Simulation summary

Crystal, Space group, System, Functional, Remark, Result, experimental value
W3MoO12, I4mm, -0.75% biaxial strain in the (100) plane, PBE, -, theoretical energy gap 0.28 eV, -
ordered In0.5Ga0.5N, P3m1, -, PET-OMat-S (machine-learned potential), -, bulk modulus B_0 137 GPa, -
VTiMoNbSi4, Pmm2, -2.4% biaxial strain parallel to (010), PBEsol, -, maximum first-shell Si–neighbour separation r_max 3.011 Å; relative change in the (010) interplanar spacing 2.060 %, -
Sn3Cd2MgO6, P3m1, -, PBE, -, density ρ 5.486 g/cm^3; average nearest-neighbor distance ⟨d_NN⟩ 2.202 Å; unit-cell parameter a 3.580 Å; cell length c 19.12 Å; average nearest-neighbor distance at the 4-coordinate Sn site 2.359 Å, -
Cd2SSe, Cm, Cm order with 56% unlike pairs, HSE06@PBE, -, theoretical energy gap 1.63 eV, -
1T-TiTe2, P-3m1, -, PBE+D3(BJ), -, density ρ 6.659 g/cm^3; average nearest-neighbor distance ⟨d_NN⟩ 2.748 Å; unit-cell parameter a 3.698 Å; cell length c 6.382 Å; average nearest-neighbor distance at the 3-coordinate Te site 2.748 Å, "density = 6.26 g/cm³ (CdI2 type, X-ray diffraction), a = 3.77, c = 6.49 Å (hexagonal)"
PdTh, Pnma, -, r²SCAN, -, density of states N(E) averaged over approximately E_F ± 0.2 eV 0.823 states/eV per atom, -
Zr5C2N3, R-3m, +1.2% biaxial strain parallel to (0001), PBE, -, density of states N(E) averaged over approximately E_F ± 0.2 eV 0.247 states/eV per atom, -
BaCaZr2O6, P4/mmm, -, PBEsol, -, elastic constant C33 335.5 GPa; elastic constant C44 48.07 GPa, -
AlGa2ScO6, R3, -, GW (G0W0@PBE), -, theoretical minimum direct band gap 5.988 eV, -
Ta3SbO10, Pmm2, -, PBE+U, -, orientationally averaged effective hole mass (harmonic average) 2.033 m₀, -
ordered ZnCl1.5Br0.5, P3m1, -, PBE+D3(BJ), -, softest optical mode frequency at q = 0 (negative if unstable) 21.04 cm^-1; direction-averaged optical dielectric constant 3.797, -
tin disulfide (SnS2), Fd-3m, -, WC, -, volume per atom 23.1 A^3/atom, -
YSc4N5, C2/m, -, PET-MAD-S 1.6 (machine-learned potential), -, heat of formation -2.14 eV atom⁻¹, -
ReTaS2Te2, P-6m2, -, PBE+D3(BJ), -, heat of formation -0.53 eV atom⁻¹, -
ordered Ga0.5Al0.5N, R-3m, external pressure of 12 GPa, r2SCAN+rVV10, -, theoretical minimum direct band gap 3.906 eV, -
ideal β-cristobalite silica, -, "uniaxial [111] strain of +2.4%, laterally clamped", Vashishta (force field), without LO-TO splitting, highest-frequency Γ mode without LO–TO splitting 533 cm^-1, unstrained SiO2 (P42/mnm): highest zone-centre phonon = 966.2 cm⁻¹ (Raman)
SnGe2SiO8, Pmmm, -1% axial strain in the [010] direction, PBE, -, maximum first-shell Si–neighbour separation r_max 1.895 Å; average transverse strain 0.147 %, -
W2MoSi6, C222, -, PET-MAD-S 1.6 (machine-learned potential), -, volume per atom 13.3 A^3/atom, -
titanium diselenide (TiSe2), -, 2D slab, PET-OMat-S (machine-learned potential), -, softest optical mode frequency at q = 0 (negative if unstable) 52.30 cm^-1, -
In3NAsSb, P3m1, at 1.5 GPa, r²SCAN, -, volume per atom 25.2 A^3/atom, -
ordered Ge0.25Si0.75O2, P2/m, -, PBE, -, aggregate shear-wave velocity V_S 6.143 km/s; Debye temperature from elastic constants 992.9 K, -
SnIn2Cu2Sb, P-4m2, -, PBEsol, -, density of states N(E) averaged over approximately E_F ± 0.2 eV 0.331 states/eV per atom, -
In6Ag4K, P-6m2, -, PET-OMAD-S (machine-learned potential), -, heat of formation -0.10 eV atom⁻¹, -